{"formula": "alpha-GeTe", "sg": "R3m", "xc": "optB86b-vdW", "polycrystalline shear modulus G [GPa]": 27.9, "tensile modulus (isotropic) [GPa]": 67.1, "polycrystalline Poisson's ratio ν": 0.201, "elastic stiffness coefficient c11 [GPa]": 94.6, "elastic stiffness coefficient c12 [GPa]": 17.6, "elastic stiffness coefficient c13 [GPa]": 22.0, "experiment": "shear modulus = 20 GPa (resonant ultrasound spectroscopy at room temperature), Young's modulus = 50.9 GPa (resonant ultrasound spectroscopy at room temperature), Poisson's ratio = 0.27 (resonant ultrasound spectroscopy at room temperature)"}
{"formula": "MgCu2", "sg": "Fd-3m", "xc": "PBEsol", "polycrystalline shear modulus G [GPa]": 43.2, "tensile modulus (isotropic) [GPa]": 114, "polycrystalline Poisson's ratio ν": 0.320, "elastic stiffness coefficient c11 [GPa]": 150, "elastic stiffness coefficient c12 [GPa]": 83.2, "elastic stiffness coefficient c13 [GPa]": 83.2, "experiment": "shear modulus = 36 GPa (Voigt average from measured stiffnesses), C11 = 125 GPa, C12 = 71.7 GPa"}
{"formula": "LaAuSb2", "sg": "P4/nmm, no. 129", "xc": "revPBE+D3", "polycrystalline shear modulus G [GPa]": 36.3, "tensile modulus (isotropic) [GPa]": 94.1, "polycrystalline Poisson's ratio ν": 0.296, "elastic stiffness coefficient c11 [GPa]": 126, "elastic stiffness coefficient c12 [GPa]": 57.7, "elastic stiffness coefficient c13 [GPa]": 59.7}
{"formula": "bcc potassium", "xc": "rev-vdW-DF2", "polycrystalline shear modulus G [GPa]": 1.29, "experiment": "shear modulus = 1.3 GPa (bcc)"}
{"formula": "Na", "sg": "Im-3m", "xc": "vdW-DF-cx", "polycrystalline shear modulus G [GPa]": 2.64, "tensile modulus (isotropic) [GPa]": 7.04, "polycrystalline Poisson's ratio ν": 0.332, "elastic stiffness coefficient c11 [GPa]": 7.9, "elastic stiffness coefficient c12 [GPa]": 6.5, "elastic stiffness coefficient c13 [GPa]": 6.5, "experiment": "shear modulus = 2.53 GPa (bcc, 298 K), Young's modulus = 6.8 GPa (bcc, 298 K), Poisson's ratio = 0.315 (bcc, 90 K), C11 = 7.39 GPa (single crystal, 299 K, low reliability), C12 = 6.2 GPa (300 K)"}
{"formula": "body-centered cubic rubidium", "xc": "LAK", "polycrystalline shear modulus G [GPa]": 0.984, "tensile modulus (isotropic) [GPa]": 2.66, "polycrystalline Poisson's ratio ν": 0.352, "elastic stiffness coefficient c11 [GPa]": 3.5, "elastic stiffness coefficient c12 [GPa]": 2.7, "elastic stiffness coefficient c13 [GPa]": 2.7, "experiment": "shear modulus = 0.91 GPa (bcc, 298 K), Young's modulus = 2.35 GPa (bcc, 300 K, annealed), Poisson's ratio = 0.3 (bcc), C11 = 2.96 GPa (bcc), C12 = 2.5 GPa (cubic, single crystal, 170 K)"}
{"formula": "hexagonal close-packed yttrium", "xc": "vdW-DF-cx", "polycrystalline shear modulus G [GPa]": 26.6, "tensile modulus (isotropic) [GPa]": 66.1, "polycrystalline Poisson's ratio ν": 0.240, "elastic stiffness coefficient c11 [GPa]": 76.4, "elastic stiffness coefficient c12 [GPa]": 24.2, "experiment": "shear modulus = 25 GPa (polycrystal, 298 K), Young's modulus = 63.5 GPa (CRC handbook value), Poisson's ratio = 0.258 (hcp), C11 = 77.9 GPa (hexagonal, single crystal, 298 K, adiabatic), C12 = 28.5 GPa (hcp, single crystal, 350 K)"}
{"formula": "rock-salt lithium chloride", "sg": "Fm-3m, no. 225", "xc": "LAK", "polycrystalline shear modulus G [GPa]": 22.6, "tensile modulus (isotropic) [GPa]": 56.0, "polycrystalline Poisson's ratio ν": 0.238, "elastic stiffness coefficient c11 [GPa]": 57.8, "elastic stiffness coefficient c12 [GPa]": 24.6, "elastic stiffness coefficient c13 [GPa]": 24.6, "experiment": "shear modulus = 20.04 GPa (rock salt, 300 K, Hill average of single-crystal constants, ultrasonic pulse), Young's modulus = 47.97 GPa (NaCl structure, polycrystal, 298 K, Voigt-Reuss-Hill average of single-crystal constants, from single-crystal elastic constants), Poisson's ratio = 0.245 (298 K), C11 = 49.4 GPa (single crystal, 300 K), C12 = 23.8 GPa"}
{"formula": "LiI (lithium iodide)", "sg": "Fm-3m, no. 225", "xc": "LAK", "polycrystalline shear modulus G [GPa]": 11.6, "tensile modulus (isotropic) [GPa]": 29.2, "polycrystalline Poisson's ratio ν": 0.259, "elastic stiffness coefficient c11 [GPa]": 30.6, "elastic stiffness coefficient c12 [GPa]": 15.0, "elastic stiffness coefficient c13 [GPa]": 15.0, "experiment": "shear modulus = 10.89 GPa (rock salt, single crystal, 295 K, Hill average of single-crystal constants, ultrasonic pulse), Young's modulus = 27.45 GPa (NaCl structure, polycrystal, 298 K, Voigt-Reuss-Hill average of single-crystal constants, from single-crystal elastic constants), Poisson's ratio = 0.264 (single crystal, 300 K), C11 = 28.5 GPa (NaCl type, 298 K, adiabatic), C12 = 14 GPa (rock salt, single crystal)"}
{"formula": "antifluorite magnesium stannide", "sg": "Fm-3m, no. 225", "xc": "MS2", "polycrystalline shear modulus G [GPa]": 30.8, "tensile modulus (isotropic) [GPa]": 75.2, "polycrystalline Poisson's ratio ν": 0.221, "elastic stiffness coefficient c11 [GPa]": 79.0, "elastic stiffness coefficient c12 [GPa]": 27.9, "elastic stiffness coefficient c13 [GPa]": 27.9, "experiment": "shear modulus = 34.2 GPa (single crystal, isotropic average of measured single-crystal elastic constants), C11 = 82.4 GPa (sound velocities), C12 = 20.8 GPa (300 K)"}